Q: What does MACE-MPA-0 (machine-learned potential) give for GeSi₉ in I4̄ (under biaxial strain of -2.4% in the (001) plane)?
A: The volume per atom is 20.2 Å^3/atom.

Task: estimate the PBE result for KAuBr₂ in P3̄m1.
Answer: volume per atom 30.5 Å^3/atom

Q: What does PBEsol give for YLaCo₂Si₂ in P4mm (at 6 GPa)?
A: The volume per atom is 16.9 Å^3/atom.

Task: estimate the GFN1-xTB (tight binding) result for SiC in Pmma (remark: doubtful: it relaxed to a cell whose proportions differ from the given one's by over 8%).
Answer: volume per atom 11.6 Å^3/atom
As measured, SiC (R3m) has a volume of 10.35 Å³/atom (diffraction).

Task: estimate the PBEsol result for HfTaMoC₃ in P3̄m1 (ε_[112̄0] = -0.75%, uniaxial).
Answer: volume per atom 11.1 Å^3/atom

Q: What does r2SCAN give for TiV₄Si₃ in I4/mcm (under biaxial strain of -1.5% in the (001) plane)?
A: The volume per atom is 13.0 Å^3/atom.

Task: estimate the rev-vdW-DF2 result for WMo₃O₁₂ in Pm (under biaxial strain of -0.5% in the (001) plane).
Answer: volume per atom 12.7 Å^3/atom

Q: What does MACE-MPA-0 (machine-learned potential) give for Al₂NbRu₃ in P4/mmm?
A: The volume per atom is 14.5 Å^3/atom.

Task: estimate the PBEsol result for PtAuIn₄ in R3̄m (under biaxial strain of +0.75% in the (0001) plane).
Answer: volume per atom 22.5 Å^3/atom

Task: estimate the rev-vdW-DF2 result for Sn₃PbS₄ in Pm3̄m.
Answer: volume per atom 26.0 Å^3/atom

Task: estimate the PBEsol result for high quartz (SiO₂) (under biaxial strain of -1.5% in the (112̄0) plane).
Answer: volume per atom 13.6 Å^3/atom
Experimentally, unstrained SiO2 (P6222) has a volume of 13.23 Å³/atom (diffraction).

Q: What does LDA give for Sn₂GeSi in Pmm2 (under biaxial strain of +1.5% in the (001) plane)?
A: The volume per atom is 26.9 Å^3/atom.

Q: What does rSCAN give for SrAl₂B₂Se₇ in R32?
A: The volume per atom is 31.2 Å^3/atom.

Task: estimate the r2SCAN result for MgAl₂SnO₆ in R32.
Answer: volume per atom 9.5 Å^3/atom

Task: estimate the LDA result for BiSc₆InN₈ in C2/m.
Answer: volume per atom 11.7 Å^3/atom

Q: What does PBE give for Li₄AgCl₅ in R3̄m (ε_[112̄0] = +2%, uniaxial)?
A: The volume per atom is 18.3 Å^3/atom.

Task: estimate the r²SCAN+D4 result for CuInSe₂ in P4̄m2 (at 2 GPa).
Answer: volume per atom 23.6 Å^3/atom
When CuInSe2 (I-42d) at ambient pressure is measured, the volume is 24.24 Å³/atom (diffraction).

Task: estimate the PBE result for Ga2BAs3 in Imm2.
Answer: volume per atom 20.2 Å^3/atom

Q: What does MACE-MPA-0 (machine-learned potential) give for ZnSiO₃ in Cm (remark: doubtful: it relaxed to a cell whose proportions differ from the given one's by over 8%)?
A: The volume per atom is 11.1 Å^3/atom.
Experimentally, ZnSiO3 (C2/c) has a volume of 11.05 Å³/atom (diffraction).

Q: What does GFN1-xTB (tight binding) give for WPtS₄ in P6̄m2 (under biaxial strain of -2% in the (0001) plane)?
A: The volume per atom is 16.2 Å^3/atom.

Q: What does PET-MAD-S 1.6 (machine-learned potential) give for GeSi₇ in Cm?
A: The volume per atom is 20.5 Å^3/atom.

Q: What does PBEsol give for LiIrF₆ in R3̄ (remark: doubtful)?
A: The volume per atom is 12.6 Å^3/atom.
Experiment gives it a volume of 12.60 Å³/atom (diffraction).

Q: What does r2SCAN give for cubic perovskite CaTiO₃ (under biaxial strain of +2% in the (001) plane)?
A: The volume per atom is 11.8 Å^3/atom.
In the lab, unstrained CaTiO3 (Pnma) shows a volume of 11.17 Å³/atom (diffraction).

Task: estimate the PET-OMat-S (machine-learned potential) result for TiW4 in C2/m (-0.75% uniaxial strain along [010]).
Answer: volume per atom 16.1 Å^3/atom